First-principles data

With SCAN, we obtain for InBN2 in P3m1 a hole effective mass (harmonic mean over directions) of 0.423 m_e.
With PBEsol, we obtain for La2ScGaO6 in Fm-3m a calculated minimum direct energy gap of 3.138 eV.
Calculations on MgZn3O4 in Amm2 (-3.6% biaxial (010) strain at constant perpendicular cell length) with SCAN yield a me* of 0.27 m_e.
With PET-OMAD-S (machine-learned potential), we obtain for HfTa7N8 in Cmmm a formation energy of -1.2 eV per atom.
With PBEsol, we obtain for trigonal Te in P3121 (remark: without LO-TO splitting) a highest optical phonon frequency at Γ of 126 1/cm. As measured, it has a highest zone-centre phonon of 141.1 cm⁻¹ (hexagonal (trigonal) tellurium, Raman).
Calculations on Ba2BiSbS6 in C2/m (ε_[100] = +1.5%, uniaxial) with SevenNet-0 (machine-learned potential) yield a cell volume per atom of 28 Å³ per atom.
With PBE, we obtain for HfTi2N3 in I4/mmm a DOS near EF (about ±0.2 eV) of 0.375 states/eV per atom.
Calculations on ZnO in P63/mmc with PBEsol+D3 (remark: doubtful: it relaxed to a cell whose proportions differ from the given one's by over 8%) yield a cell volume per atom of 13 Å³ per atom. Measurements on ZnO (P63mc) find a volume of 11.80 Å³/atom (diffraction).
With PBE+U, we obtain for V5NiO9F3 in Cm an a of 6.886 Å, a b-axis lattice constant of 6.458 Å, a lattice parameter c of 8.899 Å and a lattice parameter β (conventional cell) of 90.00 degrees.
Calculations on AuBiTe2 in R3m with PBEsol yield a DOS near EF (about ±0.2 eV) of 0.573 states/eV per atom and an average electron speed at the Fermi level of 6.659 10⁵ m/s.
Calculations on NbP in I41md with LDA yield a cell volume per atom of 15 Å³ per atom.
With HSE06+D3(BJ)-ATM, we obtain for SnZr2O6 in C2 a calculated minimum direct energy gap of 5.456 eV.
Calculations on γ-Nb4N3 in I4/mmm (+2% biaxial strain in the (001) plane) with PBEsol yield a calculated bandgap of 0.0 eV. Measurements on unstrained Nb4N3 (tetragonal, I4/mmm) find a band gap of 0 eV (a metal, no gap).
Calculations on In2VPO8 in Amm2 (+3.6% biaxial (001) strain at constant perpendicular cell length) with PET-OMAD-S (machine-learned potential) yield a strain energy per atom of 22.76 meV atom⁻¹ and an average in-plane stress (tensile positive) of 7.122 GPa.
Calculations on MgSn3Zn2O6 in P3m1 with HSE06 yield a calculated bandgap of 1.3 eV.
With PBE, we obtain for IrZn in P63/mmc a volumetric mass density of 12.25 g/cm³, a ⟨dNN⟩ of 2.554 Å, an a of 4.042 Å, a lattice parameter c of 4.936 Å and a mean distance between the zinc site and the 6 closest atoms of 2.640 Å.
With PET-OMat-S (machine-learned potential), we obtain for Re2S3Se in P3m1 (remark: doubtful: it includes the strain energy of another functional's geometry) a formation energy of -0.2 eV per atom.
With PW91, we obtain for a two-dimensional crystal of GeBi2Se2Te2 (remark: doubtful) an ionization potential (IP) of 5.3 eV.
Calculations on TlInS3 in R3m (lattice parameters set to TlInSe3 values) with PBE+D3 (remark: doubtful: the gap is so narrow that the bands may be crossed or inverted) yield a calculated minimum direct energy gap of 0.312 eV.
With LDA, we obtain for SrSn2Si2 in P-3m1 (ε_[0001] = +0.75%, uniaxial) (remark: doubtful) a DOS near EF (about ±0.2 eV) of 0.264 states/eV per atom.
Calculations on PdNiGeSi in Pmm2 (at 4.5 GPa) with optB86b-vdW yield a DOS near EF (about ±0.2 eV) of 0.301 states/eV per atom and an average electron speed at the Fermi level of 6.251 10⁵ m/s.
With PET-OMat-S (machine-learned potential), we obtain for Mn6Pt5Ni in Pmmm a K0 of 138 GPa.
With PBEsol, we obtain for Na2PdC2 in P-3m1 (+2% biaxial strain parallel to (0001)) an a of 4.548 Å, a lattice parameter c of 5.202 Å, a volumetric mass density of 3.144 g/cm³, a ⟨dNN⟩ of 1.972 Å, a shortest Pd–neighbor distance in the first coordination shell of 1.966 Å and a maximum distance from Pd to its first-shell neighbors of 1.966 Å. Experiment gives unstrained Na2PdC2 (P-3m1) a = 4.464 Å (powder diffraction).
Calculations on KLiTe2 in P63/mmc with MACE-MPA-0 (machine-learned potential) (remark: without LO-TO splitting) yield a highest optical phonon frequency at Γ of 206 1/cm.
Calculations on Al2AsSb in P-4m2 (+3% biaxial strain parallel to (001)) with revPBE yield a cell volume per atom of 28 Å³ per atom.
With GFN1-xTB (tight binding), we obtain for TaSi3C2Ge2 in P3m1 a DOS near EF (about ±0.2 eV) of 0.538 states/eV per atom.
With PBEsol, we obtain for AgNbP2 in R-3m a volumetric mass density of 6.643 g/cm³, a ⟨dNN⟩ of 2.589 Å, an a of 3.120 Å, a lattice parameter c of 23.36 Å and a mean distance between the niobium site and the 6 closest atoms of 2.522 Å.
Calculations on BaSe in P63/mmc (0.5 GPa, wurtzite starting geometry) with PET-OMat-S (machine-learned potential) yield a cell volume per atom of 45 Å³ per atom. Experimentally, BaSe (Fm-3m) at ambient pressure has a volume of 35.94 Å³/atom (diffraction).
Calculations on CdCrF4 in I4/mcm (+3% shear strain between [110] and [001]) with PBE yield a max. atomic spin moment ms of 3.650 μB, a strain energy per atom of 1.138 meV atom⁻¹ and a shear stress τ of 0.908 GPa.
With WC, we obtain for TiWC2 in R-3m a DOS near EF (about ±0.2 eV) of 0.342 states/eV per atom.
Calculations on orthorhombic ZnGeN2 in Pna21 (+3% biaxial strain parallel to (001)) with HSE06@PBE yield a calculated minimum direct energy gap of 2.908 eV. In the lab, unstrained ZnGeN2 (Pna21) shows a band gap of 3.42 eV (powder).
With PBE, we obtain for hexagonal close-packed Ni (non-spin-polarized) a cell volume per atom of 11 Å³ per atom. When Ni (Fm-3m) is measured, the volume is 10.94 Å³/atom (diffraction).